Computed values

vdW-DF-C09 run on Y₂SeH₄ (space group R3̄m) finished: calculated E_gap = 0.9 eV
hybrid DFT (HSE06) run on Al₂PtNi (space group P4/mmm) finished: density of electronic states g(E) within roughly 0.2 eV on either side of the Fermi level = 0.271 states/eV per atom, average vF = 9.877 10⁵ m/s
DFT (PBEsol) run on AuIr₅ (space group P4/mmm) (remark: without LO-TO splitting) finished: ω_max(Γ) = 203 cm^-1
hybrid DFT (HSE06) run on SnGa₂MgN₄ (space group Pmm2) finished: mass per unit volume = 5.574 g/cm^3, average nearest-neighbor distance ⟨dNN⟩ = 1.969 Å
hybrid DFT (HSE06) run on Ru₅AgCo₄ (space group P4/mmm), -1% axial strain in the [100] direction finished: density of electronic states g(E) within roughly 0.2 eV on either side of the Fermi level = 0.425 states/eV per atom, spin polarization near the Fermi level = -7.22 %, largest single-site spin moment (m_max) = 2.181 μ_B
MS2 run on GaRuCr (space group P3m1) finished: density of electronic states g(E) within roughly 0.2 eV on either side of the Fermi level = 0.624 states/eV per atom, spin polarization near the Fermi level = -11.12 %, largest single-site spin moment (m_max) = 2.910 μ_B
hybrid DFT (HSE06) run on B20 RuGe (space group P2₁3) finished: calculated E_gap = 0.6 eV [lab value: band gap 0.15 eV (B20 cubic, ceramic, electrical resistivity)]
hybrid DFT (HSE06) run on GaAl4PAs4 (space group Imm2) finished: calculated smallest direct gap = 2.209 eV
r²SCAN+D3(BJ)-ATM run on tetragonal SiS2 (space group I-42d) finished: mean atomic volume = 22 Å³/atom [lab value: volume 21.34 Å³/atom (diffraction)]
DFT (r2SCAN) run on Sr2CuO2I (space group R-3m) finished: mean atomic volume = 24 Å³/atom
DFT (r2SCAN) run on In2GaAlSb2As2 (space group Cm), +1.6% uniaxial strain along [001], other dimensions held finished: ΔE vs. the undeformed cell = 2.200 meV per atom, tension-positive uniaxial stress = 1.555 GPa
rVV10 run on CoNbSe₂ (space group P4̄m2), (001) plane strained biaxially by +1.2% finished: mean atomic volume = 22 Å³/atom
PET-MAD-S 1.6 (machine-learned potential) run on GeGa₄STe₆ (space group P3̄m1) (remark: doubtful: it includes the strain energy of another functional's geometry) finished: formation energy from the elements = -0.2 eV atom⁻¹
r²SCAN+D3(BJ) run on Zr₃S₃Se₂Te (space group P3m1) (remark: doubtful: it includes the strain energy of another functional's geometry) finished: formation energy from the elements = -1.5 eV atom⁻¹
B1WC run on PbCs₂Te₂ (space group Ibam), (001) plane strained biaxially by +1.2% finished: calculated smallest direct gap = 2.297 eV
hybrid DFT (HSE06) run on MgBeMn2Te4 (space group Cm), +4.5% uniaxial strain along [010], other dimensions held finished: electron effective mass = 0.74 m_0
DFT (r2SCAN) run on Lu3RuGa2Zn3 (space group P-62m) finished: calculated E_gap = 0.0 eV
rMGGAC run on PO₂ (space group P2₁/c) finished: electron effective mass = 1.86 m_0
PET-OMat-S (machine-learned potential) run on zinc-blende CdS (space group F-43m), +3% uniaxial strain along [110] finished: ΔE vs. the undeformed cell = 3.660 meV per atom, tension-positive uniaxial stress = 1.485 GPa
TM run on AgH2OCl (space group Pmma) (remark: doubtful: it relaxed to a cell whose proportions differ from the given one's by over 8%) finished: formation energy from the elements = -0.7 eV atom⁻¹
hybrid DFT (HSE06) run on Li9BiSb2 (space group Immm), +1.5% biaxial strain in the (001) plane, other dimensions held (remark: doubtful: the step to a band edge, which was taken from another method's bands, may not hold here) finished: calculated E_gap = 1.0 eV
r²SCAN+D3(BJ) run on CS₁₄ (space group R3̄m), 1 GPa (remark: without LO-TO splitting) finished: ω_max(Γ) = 1552 cm^-1
CAM-B3LYP run on Au₃TeO₃F₃ (space group R3) finished: mean atomic volume = 17 Å³/atom
r²SCAN+D3(BJ) run on ordered HfS₀.₅Se₁.₅ (space group P3m1), (0001) plane strained biaxially by -2% finished: strain perpendicular to the (0001) plane = 0.860 %